Within SevenNet-0 (machine-learned potential), β-YDS in C2/m is found to have a volume of 13.4 Å³/atom. Measurements on it find a volume of 12.92 Å³/atom (280 K, diffraction). Within WC, a (100) slab of zirconium titanium silicide ZrTiSi2 in Pmn21 (7.4-Å-thick slab) (remark: doubtful: it includes the strain energy of another functional's geometry) is found to have a surface energy of 2.05 J/m2. The (0001) surface of hcp Hf in P63/mmc (22.7 Å film) was studied in GGA-PBE, where its mean distance to the nearest neighbour equals 3.063 Å, its distance between the film's outermost nuclei equals 20.01 Å and its shortest distance between two atoms equals 2.999 Å. VGeO4(010) surface in Cmmm (6.4-Å-thick slab) was studied in GGA-PBEsol, where its net magnetic moment equals 0.17 μB/atom. intermetallic Fe3CoPdNi in Amm2 was studied in GGA-PBEsol, where its density of states within about 0.2 eV of the Fermi level equals 0.890 states/eV per atom, its spin polarisation near the Fermi level equals -66.21 % and its largest spin moment on one atom equals 2.817 μB. Within r²SCAN, a (001) slab of Pd (palladium) in Fd-3m (8.4-Å-thick slab) (remark: doubtful) is found to have a density of states within about 0.2 eV of the Fermi level of 1.820 states/eV per atom. Within GGA-PBE, a neutral niobium antisite on the copper site in sulvanite copper niobium sulfide in P-43m (periodic cell with 32 atoms) (remark: doubtful) is found to have a theoretical widest gap near the Fermi level of 0.292 eV. the lanthanum titanium tantalum oxide LaTiTaO6 in P312 was studied in GGA-PBE, where its formation energy equals -3.16 eV/atom. Within HSE, a substitutional arsenic impurity at the phosphorus site (next to 1 Al and 3 Ga) in GaAlNP in P3m1 (-1% biaxial strain in the (0001) plane (indexed on the ordered cell), 1 in 8) is found to have a theoretical gap between filled and empty levels of 0.144 eV. ScGaAlInO6 in R3 was studied in SevenNet-0 (machine-learned potential), where its bulk modulus equals 132 GPa. Within GGA-PBEsol, Ga2NAs(11-20) surface in P3m1 (3.6-Å-thick slab) is found to have an ionization energy of 5.32 eV. Within GGA-PBE, the neutral tin vacancy in lead tin selenide Pb2SnSe3 in P-3m1 (periodic cell with 24 atoms) is found to have a mean outward shift of the defect site's first shell of neighbours of 0.025 Å and a largest shift of a host atom of 0.117 Å. Within GGA-PBE, the (010) surface of CrTaO4 in Cmmm (13.1 Å film) is found to have a theoretical band gap of 0.00 eV. When bulk CrTaO4 (alloy, P42/mnm) is measured, the band gap is 2.82 eV (UV-vis diffuse reflectance). As substituting for Te in antifluorite Li2Te in Fm-3m (12.5% As) was studied in HSEsol (remark: doubtful), where its net spin moment of the cell equals 0.253 μB and its largest spin moment on one atom equals 0.093 μB. Within r²SCAN, a film, in (110) orientation, of CsI (cesium iodide) (ca. 10 Å thick) is found to have a theoretical band gap of 3.97 eV. The neutral germanium vacancy in GeSb2Se4 in R-3m (28-atom supercell, elemental reference states) was studied in SCAN (remark: doubtful: it includes the strain energy of another functional's geometry), where its formation energy equals 0.62 eV. Within r²SCAN, intermetallic HfZr5Au2Ag(100) surface in Fmm2 (4.6-Å-thick slab) is found to have a mean distance to the nearest neighbour of 2.823 Å, a distance between the film's outermost nuclei of 3.108 Å and a shortest distance between two atoms of 2.803 Å. the lithium palladium hydride Li2PdH4 in I4/mmm was studied in PET-OMat-S (machine-learned potential), where its formation energy equals -0.34 eV/atom. Within GGA-PBEsol, a substitutional arsenic impurity at the sulfur site (next to 2 Cd and 2 Zn) in cadmium zinc sulfide CdZn2S3 in I-4m2 (site fraction 1/15) is found to have a substitution energy of 2.45 eV. The (001) surface of B20 CoSi in P213 (8.9 Å film) was studied in PET-OMat-S (machine-learned potential), where its surface energy equals 1.89 J/m2. Within GGA-PBEsol, rocksalt lanthanum monotelluride(110) surface (6.8-Å-thick slab) is found to have a work function of 2.75 eV. Within PBEsol+D3(BJ), Cl substituting for S in Zn2SSe in P63mc (1 in 8) (remark: doubtful: it includes the strain energy of another functional's geometry) is found to have a substitution energy of 2.09 eV. A (11-20) slab of scandium tantalum carbide ScTaC2 in R-3m (7.9-Å-thick slab) was studied in r²SCAN+SOC, where its work function equals 3.89 eV. A substitutional magnesium impurity at the titanium site (site 3 of 3) in titanium gallium aluminum carbide Ti6GaAlC2 in P4/mmm (dopant: Mg, 16.7%) was studied in GGA-PBEsol, where its lattice constant a equals 4.139 Å, its lattice constant c equals 8.383 Å, its mean distance from the doped site to its 2 nearest neighbours equals 2.100 Å and its change in volume per atom equals 1.772 %. the tungsten zirconium molybdenum telluride W2ZrMoTe8 in Pm was studied in DFT-LDA (remark: doubtful: it includes the strain energy of another functional's geometry), where its formation energy equals -0.27 eV/atom. SbBN2(11-20) surface in R3m (4.3-Å-thick slab) was studied in GGA-PBEsol (remark: doubtful: the cells may differ in a second way, such as a distortion that only some of them made, so their differences needn't come from the stated change), where its electron affinity equals 3.64 eV. The (010) surface of NbWMoC3 in Amm2 (4.4 Å film) was studied in GGA-PBEsol (remark: doubtful: it includes the strain energy of another functional's geometry), where its surface energy equals 3.50 J/m2. A (010) slab of titanium palladium silicide TiPdSi2 in Pmn21 (11.4-Å-thick slab) was studied in PBE+rVV10L, where its theoretical band gap equals 0.00 eV. A (010) slab of hafnium titanium germanide HfTiGe2 in Amm2 (7.5-Å-thick slab) was studied in DFT-LDA, where its work function equals 4.12 eV. The neutral niobium vacancy in Nb2VCN2 in I4/mmm (30-atom supercell, elemental reference states) was studied in optB88-vdW (remark: doubtful: it includes the strain energy of another functional's geometry), where its formation energy equals 1.30 eV. Within GGA-PBE, SnSiO4(100) surface in Pmn21 (8.9-Å-thick slab) is found to have a theoretical smallest direct gap of 0.373 eV. Within DFT-LDA, HfZrMo2S8 in Pm (remark: doubtful: it includes the strain energy of another functional's geometry) is found to have an energy of mixing from ZrMoS4 and HfMoS4 in the R3m structure of -0.086 meV/atom.